Calculated properties

With BLYP, we obtain for NdB6 (space group Pm-3m) a bulk modulus of 166 GPa. Experiment gives it a bulk modulus of 205 GPa (200 K, from elastic constants).

With HSE06+D3, we obtain for BaMnF4 (space group Cmc21) a bulk modulus of 58 GPa.

With PBEsol, we obtain for rock salt EuS a bulk modulus of 60 GPa. Experimentally, it has a bulk modulus of 60 GPa.

With r2SCAN, we obtain for BaZnF4 (space group Cmc21) a bulk modulus of 62 GPa.

With PBEsol, Reuss's bound at 300 K, on the crystal relaxed again in that, we obtain for ZrB12 (space group Fm-3m) a bulk modulus of 231 GPa. As measured, it has a bulk modulus of 234 GPa (from elastic constants measured at low temperature).

With r2SCAN+rVV10, we obtain for lakargiite (CaZrO3) a bulk modulus of 167 GPa. Experimentally, it has a bulk modulus of 154 GPa (GdFeO3-type perovskite, isothermal, from high-pressure compression).

With HSEsol, we obtain for Mg10Si3O14(OH)4 (space group Pnn2) a bulk modulus of 157 GPa. In the lab, Mg10Si3O14(OH)4 (superhydrous phase B, Pnnm) shows a bulk modulus of 142.6 GPa (300 K, pressure derivative 5.8, quartz pressure standard, diamond anvil cell compression).

Calculations on tetragonal TlInSe2 (space group I4/mcm) with MS2 yield a bulk modulus of 28 GPa.